Calculated properties

orthorhombic Nb-Ir-Al compound Nb₂Ir₅Al (Pmmm) by PET-OMat-S (machine-learned potential) -> formation energy from the elements -0.60 eV atom⁻¹
trigonal lead cadmium sulfide (PbCd₂S₃) (P3m1) by LDA (VWN) -> calculated band gap 1.25 eV
rhombohedral BaGeF (R3̄m) by EV93 -> electronic DOS in a window of about ±0.2 eV centered on the Fermi energy 0.100 states/eV per atom
PoBiBr (P3m1) by rev-vdW-DF2 -> bulk modulus B0 25 GPa
orthorhombic Ga₃AlNBi₃ (Pmm2) by r2SCAN -> electronic DOS in a window of about ±0.2 eV centered on the Fermi energy 0.411 states/eV per atom
monoclinic lithium manganese iodide (LiMnI₄) (P2/m) by r²SCAN+rVV10 -> unit cell dimension a 6.993 angstrom, b lattice parameter 4.086 angstrom, unit cell dimension c 7.007 angstrom, ρ_calc 4.940 g/cm³, average nearest-neighbor distance ⟨dNN⟩ 2.787 angstrom, angle between the a and c axes of the conventional cell 107.0 degrees
tetragonal magnesium indium selenide (MgIn₂Se₄) (P4̄2m) by r2SCAN -> calculated band gap 1.59 eV
cubic Ru-Pt-Pd-Cu compound RuPtPdCu (F4̄3m) by HSE06 -> electronic DOS in a window of about ±0.2 eV centered on the Fermi energy 0.494 states/eV per atom, spin polarisation in the vicinity of the Fermi level -49.75 %, largest single-site spin moment (m_max) 2.603 Bohr magnetons
Al4GaNP4 (Imm2), +1% uniaxial strain along [001] by TASK -> calculated smallest direct gap 1.428 eV
Fe6In2SnPb3 (Imm2), at 9 GPa by PBEsol (remark: not the ground state; doubtful: a reported test of magnetic order or of stability may not show what is said of it) -> magnetic moment per atom 0.84 μ_B/atom
monoclinic zirconium hafnium aluminum nitride (Zr₄HfAlN₆) (C2/m) by PBEsol -> bulk modulus B0 160 GPa
rhombohedral La-Ir-Pd compound La₃Ir₇Pd₂ (R3̄m) by PBEsol -> electronic DOS in a window of about ±0.4 eV centered on the Fermi energy 0.825 states/eV per atom, Voigt–Reuss–Hill shear modulus 62.50 GPa, isotropic Young's modulus in the Voigt–Reuss–Hill (VRH) scheme 169.9 GPa, C11 295.1 GPa, C12 183.6 GPa, C13 132.7 GPa
tetragonal europium cobalt arsenide (EuCo₄As₃) (P4/mmm) by PBEsol (remark: without LO-TO splitting) -> ω_max(Γ) 319 cm^-1
rhombohedral rubidium dysprosium oxide (RbDyO₂) (R3̄m) by r2SCAN -> average volume per atom 17.1 Å³ per atom [measured: volume 16.96 Å³/atom (diffraction)]
monoclinic Cu₄AlGa₂BS₈ (C2), -1.5% isotropic strain within the (001) plane by MACE-MPA-0 (machine-learned potential) -> average volume per atom 17.4 Å³ per atom
monoclinic beryllium phosphide (BeP₂) (P2₁/c), external pressure of 5 GPa by SevenNet-0+D3(BJ) (machine-learned potential) -> average volume per atom 14.9 Å³ per atom